Formula & Space group & System & Theory & Remark & Result & lab value \\
\hline
Al3B5N5P3 & Cm, No. 8 & - & r2SCAN-L & - & calculated widest gap near the Fermi level 0.997 eV; calculated gap between filled and empty levels 0.997 eV & - \\
SiBiTe3 & - & substitutional Pb on the Bi site in a sheet, 1 out of 6 & rMS-RPBEl & - & calculated widest gap near the Fermi level 1.331 eV; calculated gap between filled and empty levels 0.000 eV & - \\
Na2MnSiSe4 & P-4, No. 81 & neutral Mn antisite on the Na site (site 3 of 3), supercell size: 32 atoms & HSE06 & - & calculated widest gap near the Fermi level 2.667 eV; calculated gap between filled and empty levels 0.122 eV; net spin moment of the cell 4 μB; largest spin moment on one atom 4.485 μB & - \\
In2Al2P3As & R3m, No. 160 & substitutional Si on the As site (next to 3 Al and 1 In), 1 out of 6 & HSE06 & - & calculated widest gap near the Fermi level 1.601 eV; calculated gap between filled and empty levels 0.000 eV & - \\
Fr2LiInCl6 & Fm-3m & neutral Li vacancy, 40-atom cell & r²SCAN & - & calculated widest gap near the Fermi level 3.668 eV; calculated gap between filled and empty levels 0.000 eV & - \\
GaAl2AsSb2 & Cm, No. 8 & neutral Ga antisite on the As site, supercell size: 36 atoms & HSE06 & - & calculated widest gap near the Fermi level 0.765 eV; calculated gap between filled and empty levels 0.000 eV & - \\
SrYAgSTe2 & Cmcm, No. 63 & neutral Y-site vacancy, supercell size: 36 atoms & DD-r2SCANH & doubtful: the cell, or its vacuum, may be too small for this result & calculated widest gap near the Fermi level 1.178 eV; net spin moment of the cell 1 μB; largest spin moment on one atom 0.138 μB & - \\
CoAlCl6 & - & Ge substituting for Co in a sheet, 1 in 4 & HISS & doubtful: the cells may be in different spin or electronic states, so their differences needn't come from the stated change & calculated widest gap near the Fermi level 1.224 eV; net spin moment of the cell 9 μB; largest spin moment on one atom 3.115 μB & - \\
ZnBi2MnO6 & R3 & neutral Bi vacancy (site 2 of 2), 30-atom cell & HSE06 & - & calculated widest gap near the Fermi level 0.952 eV; calculated gap between filled and empty levels 0.952 eV; net spin moment of the cell 6 μB; largest spin moment on one atom 2.797 μB & - \\
Mg2HgZn3S6 & Cm, No. 8 & - & r2SCAN+rVV10 & - & calculated widest gap near the Fermi level 2.157 eV; calculated gap between filled and empty levels 2.157 eV & - \\
MgTe & R-3m, No. 166 & substitutional As on the Te site, 1 out of 14 & DSH & - & calculated widest gap near the Fermi level 1.902 eV; calculated gap between filled and empty levels 1.354 eV; net spin moment of the cell 1 μB; largest spin moment on one atom 0.413 μB & undoped MgTe (phase not stated): band gap 3.49 eV \\
LaCoH6 & R-3m & Zr substituting for La, 1 in 4 & PBEsol+SOC & - & calculated widest gap near the Fermi level 1.199 eV; calculated gap between filled and empty levels 0.000 eV & - \\
Rb2LiLuCl6 & Fm-3m, No. 225 & neutral Lu-site vacancy, supercell size: 40 atoms & HSE06 & - & calculated widest gap near the Fermi level 3.252 eV; calculated gap between filled and empty levels 0.238 eV; net spin moment of the cell 1 μB; largest spin moment on one atom 0.261 μB & - \\
Sr3Bi2 & R-3c, No. 167 & substitutional Sb on the Bi site, 1 out of 12 & r²SCAN & - & calculated widest gap near the Fermi level 1.011 eV; calculated gap between filled and empty levels 1.011 eV & - \\
rock-salt PbTe & Fm-3m, No. 225 & - & SCAN+rVV10 & - & calculated widest gap near the Fermi level 0.912 eV; calculated gap between filled and empty levels 0.912 eV & band gap 0.3 eV (approximate) \\
In2AlAs3 & P2_1, No. 4 & - & r²SCAN & - & calculated widest gap near the Fermi level 0.869 eV; calculated gap between filled and empty levels 0.869 eV & - \\
alpha-Ga2O3 & R-3c & - & HISS & - & calculated widest gap near the Fermi level 5.811 eV; calculated gap between filled and empty levels 5.811 eV & band gap 5.1 eV (α, corundum) \\
Ge2SSe & P3m1 & As substituting for S (site 1 of 3), 1 in 12 & HSE06 & - & calculated widest gap near the Fermi level 0.285 eV; calculated gap between filled and empty levels 0.000 eV & undoped Ge2SSe (alloy, Pnma): band gap 1.28 eV (optical absorption) \\
Sr2HfPtO6 & C2/m, No. 12 & neutral O interstitial, supercell size: 30 atoms & PBE0+SOC & - & calculated widest gap near the Fermi level 4.327 eV; calculated gap between filled and empty levels 4.327 eV & - \\
SiO2 & I4_1/amd, No. 141 & substitutional N on the O site (site 1 of 3), 6.25% N-doped & DD-PBE0 & doubtful & calculated widest gap near the Fermi level 6.953 eV & SiO2 (P3221): optical gap 8.5 eV (the onset of absorption, not the exciton's peak, at 80 K, by optical absorption, on a single crystal) \\
NaBiHf2O6 & Imm2 & - & HSE12 & - & calculated widest gap near the Fermi level 4.531 eV; calculated gap between filled and empty levels 4.531 eV & - \\
BaBF5 & Pmn21 & Si substituting for B, 1 in 4 & GGA-PBEsol & - & calculated widest gap near the Fermi level 4.039 eV; calculated gap between filled and empty levels 1.521 eV & - \\
K2RuF2Cl4 & C2/m & - & HSE12 & doubtful & calculated widest gap near the Fermi level 2.859 eV & - \\
MgIn2Po4 & I-4 & neutral In vacancy (site 2 of 2), 35-atom cell & GGA-PBEsol & - & calculated widest gap near the Fermi level 0.510 eV; calculated gap between filled and empty levels 0.000 eV & - \\